Calculated properties

Crystal, Space group, Theory, Remark, ΔEf [eV atom⁻¹], experiment
ordered PbSe₀.₂₅S₀.₇₅, Cmmm, SevenNet-0 (machine-learned potential), -, -0.55, -
MoNb₂AlC₃, R3m, PBEsol, -, -0.23, -
ordered Ti₀.₈Zr₀.₂Se₂, P3̄m1, r2SCAN+rVV10, doubtful: it includes the strain energy of another functional's geometry, -1.34, -
MgLi2SiS4, I-42m, r²SCAN, -, -1.34, -
CoSi₂, P6/mmm, HSE06, doubtful: it includes the strain energy of another functional's geometry, 0.64, "CoSi2 (Fm-3m): formation enthalpy -98.7 kJ/mol (powder, 298 K, Knudsen effusion mass spectrometry)"
Zn₂InSb₂, I4/mmm, HSE06, doubtful: it includes the strain energy of another functional's geometry, 0.02, -
AuPdSn₄, I4̄m2, BEEF-vdW, -, -0.11, -
HfSb, P4/nmm, r²SCAN, -, -0.51, -